Computed values

With B3LYP, we obtain for indium nitride a computed bandgap energy of 1.12 eV. Experimentally, InN (P63mc) has a band gap of 0.7 eV (photoluminescence).